formula	symmetry	system	method	remark	result	measured
magnesium zinc oxide MgZnO2	P3m1	(11-20) facet, t_film = 8.2 Å	HSE03	-	calculated minimum direct energy gap 3.371 eV	MgZnO2 (alloy, P63mc): band gap 4.5 eV (film)
lithium iron zinc arsenide LiFe2ZnAs2	Pmma	-	vdW-DF	-	density of electronic states g(E) within roughly 0.4 eV on either side of the Fermi level 0.572 states/eV per atom	-
gallium aluminum arsenide Ga7AlAs8	Cm	neutral Ga monovacancy (V_{Ga}) (site 4 of 5), relative to the pure elements, supercell of 32 atoms	DFT-PBE	-	E_f 3.14 eV	-
magnesium cadmium mercury sulfide MgCdHg3S5	Imm2	-	DFT-PBE	-	calculated band gap 0.40 eV	-
t-zirconium(IV) oxide	-	(1 0 0) facet, t_film = 9.0 Å	DFT (LDA)	doubtful: it includes the strain energy of another functional's geometry	surface energy 1.74 J/m2	ZrO2 (tetragonal, P42/nmc): mean surface energy 0.9 J/m² (nanostructure, surface enthalpy, nanocrystalline samples, area from XRD crystallite size, oxide melt solution calorimetry)
InAsS4	P2/m	isolated sheet, number of layers: 2	DFT-PBE	doubtful	density of electronic states g(E) within roughly 0.2 eV on either side of the Fermi level 0.247 states/eV per atom	-
molybdenum zirconium sulfide MoZrS4	P-6m2	-	rev-vdW-DF2	-	density of electronic states g(E) within roughly 0.4 eV on either side of the Fermi level 0.190 states/eV per atom	-
alpha-cristobalite silicon(IV) oxide	P4_12_12	-	Tersoff (force field)	-	volume 15.3 Å^3/atom	volume 14.27 Å³/atom (diffraction)
scandium indium nitride ScIn2N3	Cmc2_1	(1 0 0) facet, t_film = 16.0 Å	DFT-r2SCAN	-	average distance from each atom to its closest neighbor 2.105 Å; height difference between the highest and lowest nuclei in the film 14.08 Å; minimum nearest-neighbour distance 2.061 Å	-
CSi5	P-6m2	-	WC	-	density of electronic states g(E) within roughly 0.4 eV on either side of the Fermi level 0.143 states/eV per atom	-
K2PbSiTe4	C2/m	-	DFT-PBE	-	B0 25 GPa	-
Sc2O2S	P63/mmc	neutral S interstitial, 30-atom cell	DFT-r2SCAN	-	max. displacement of host atoms 0.984 Å	-
SnSi7C8	Cm	neutral Si vacancy (site 5 of 7), 32-atom cell, from the pure elements	WC	doubtful: it includes the strain energy of another functional's geometry	E_f 7.35 eV	-
SnOS	P2_13	N-on-O substitution (N_{O}), on 1 of 16 sublattice sites	DFT-PBE	-	calculated highest occupied to lowest unoccupied eigenvalue gap 0.000 eV	-
CoNi3GeSi3	Pm	neutral Ge-on-Ni antisite (Ge_{Ni}) (next to 2 Co, 2 Ge, 2 Ni and 4 Si), 32-atom simulation cell	r²SCAN+rVV10	-	density of electronic states g(E) within roughly 0.4 eV on either side of the Fermi level 0.321 states/eV per atom	-
SnF2	Fm-3m	(111) surface, 13.4 Å film	HSE06@PBE	-	calculated minimum direct energy gap 4.769 eV	-
indium aluminum phosphide InAl2P3	P3m1	(11-20) facet, t_film = 6.0 Å	DFT-PBE	-	EA 4.89 eV	-
MoSi2-type Hf2Cu	I4/mmm	Mn substituting for Hf, 1 in 18	PET-OMat-S (machine-learned potential)	-	substitutional energy 1.12 eV	-
YGaAl4N6	Cm	Pb substituting for Al (site 2 of 4), 1 in 8	PET-MAD-S 1.6 (machine-learned potential)	-	substitutional energy 4.92 eV	-
Ni-Cu-Al compound NiCuAl2	P4/mmm	(1 1 0) facet, t_film = 6.1 Å	WC	-	electron work function 4.71 eV	-
4H-Ge	P63/mmc	neutral Li interstitial, 32-atom cell	DFT-r2SCAN	-	calculated widest gap in the density of states around EF 0.227 eV; calculated highest occupied to lowest unoccupied eigenvalue gap 0.000 eV	-
tantalum niobium nitride TaNbN2	Imm2	neutral Ta monovacancy (V_{Ta}), relative to the pure elements, supercell of 32 atoms	DFT-r2SCAN	doubtful: it includes the strain energy of another functional's geometry	E_f 3.43 eV	-
Mg3SnSi2N6	P31m	-	PET-OMat-S+D3(BJ) (machine-learned potential)	-	vt (polycrystal) 4.355 km/s; elastic Debye temperature θD 636.6 K	-
iridium cobalt silicide IrCoSi2	P2_1	(1 0 0) facet, t_film = 13.7 Å	DFT-PBEsol	-	average distance from each atom to its closest neighbor 2.326 Å; height difference between the highest and lowest nuclei in the film 12.67 Å; minimum nearest-neighbour distance 2.260 Å	-